C12H14N2S6 (P-1): calculated and measured properties

Volume. Calculations give 11.07 Å³/atom with r2SCAN+rVV10. Measurements give 11.54 Å³/atom (150 K, diffraction).